{"compound": "intermetallic Mn5Ga", "space_group": "Cmmm", "method": "MACE-MPA-0 (machine-learned potential)", "remark": "doubtful: it relaxed to a cell whose proportions differ from the given one's by over 8%", "atomic volume [Å³/atom]": 11.8}
{"compound": "tantalum selenide (TaSe2)", "space_group": "R-3m", "method": "DFT (LDA)", "atomic volume [Å³/atom]": 21.1, "experiment": "TaSe2 (P63/mmc): volume 21.75 Å³/atom (diffraction)"}
{"compound": "w-BN", "space_group": "P63mc", "system": "-1.2% uniaxial strain along [1-100]", "method": "GFN1-xTB (tight binding)", "atomic volume [Å³/atom]": 5.9, "experiment": "unstrained BN (F-43m): volume 5.91 Å³/atom (diffraction)"}
{"compound": "indium rhodium nickel carbide (InRh2NiC)", "space_group": "P4/mmm", "method": "SCAN+rVV10", "atomic volume [Å³/atom]": 12.7}
{"compound": "strontium calcium sulfide (Sr2CaS3)", "space_group": "P-3m1", "method": "DFT-PBEsol", "atomic volume [Å³/atom]": 25.1}
{"compound": "mercury titanium oxide (HgTiO3)", "space_group": "R-3", "method": "DFT-HSE06", "atomic volume [Å³/atom]": 12.3}
{"compound": "strontium calcium gold antimonide (SrCaAu2Sb2)", "space_group": "Cm", "method": "PET-OMAD-S (machine-learned potential)", "atomic volume [Å³/atom]": 26.4}
{"compound": "Ga5NAs4", "space_group": "I-4m2", "method": "MS-PBEl", "atomic volume [Å³/atom]": 20.5}
{"compound": "BaCd2O3", "space_group": "P-3m1", "method": "DFT (LDA)", "atomic volume [Å³/atom]": 14.6}
{"compound": "bismuth telluride (Bi2Te3)", "space_group": "C2/m", "method": "r²SCAN+D3(BJ)", "atomic volume [Å³/atom]": 35.0, "experiment": "Bi2Te3 (R-3m): volume 33.87 Å³/atom (diffraction)"}
{"compound": "magnesium zinc sulfide (MgZnS2)", "space_group": "R3m", "system": "biaxial ε∥ = -1.5%, (0001) plane", "method": "PET-OMat-S (machine-learned potential)", "atomic volume [Å³/atom]": 21.2}
{"compound": "GeS2", "space_group": "Pnnm", "method": "DFT (LDA)", "atomic volume [Å³/atom]": 19.8, "experiment": "GeS2 (I-42d): volume 22.88 Å³/atom (diffraction)"}
{"compound": "intermetallic RuNi2Cu", "space_group": "P-6m2", "system": "biaxial ε∥ = +1%, (11-20) plane", "method": "r²SCAN+rVV10", "atomic volume [Å³/atom]": 11.7}
{"compound": "mercury zinc sulfide (Hg2Zn3S5)", "space_group": "R3m", "method": "DFT-PBEsol", "atomic volume [Å³/atom]": 21.5}
{"compound": "WSe3", "space_group": "Pm-3m", "method": "HSE12", "atomic volume [Å³/atom]": 29.0}
{"compound": "intermetallic TiAg", "space_group": "Pm-3m", "method": "TPSS", "atomic volume [Å³/atom]": 17.3, "experiment": "TiAg (P4/mmm): volume 17.17 Å³/atom (diffraction)"}
{"compound": "Cu2InGaSe4", "space_group": "I-4", "method": "DFT-r2SCAN", "atomic volume [Å³/atom]": 25.2}
{"compound": "Cd4STe3", "space_group": "P3m1", "method": "DFT (LDA)", "atomic volume [Å³/atom]": 31.2}
{"compound": "AgBiSTe", "space_group": "R3m", "method": "DFT (LDA)", "atomic volume [Å³/atom]": 24.2}
{"compound": "Hg3MgS2Te2", "space_group": "R3m", "system": "biaxial ε∥ = -2%, (0001) plane", "method": "MACE-MPA-0 (machine-learned potential)", "atomic volume [Å³/atom]": 30.7}
{"compound": "B2GaSb3", "space_group": "P3m1", "method": "DFT-PBEsol", "atomic volume [Å³/atom]": 21.0}
{"compound": "strontium calcium gold phosphide (SrCaAuP)", "space_group": "F-43m", "method": "DFT-r2SCAN", "atomic volume [Å³/atom]": 24.7}
{"compound": "AlB2-type B2W", "method": "DFT-r2SCAN", "atomic volume [Å³/atom]": 8.7, "experiment": "volume 8.03 Å³/atom (diffraction)"}
{"compound": "SiTe", "space_group": "Cmc21", "method": "rVV10", "atomic volume [Å³/atom]": 29.4}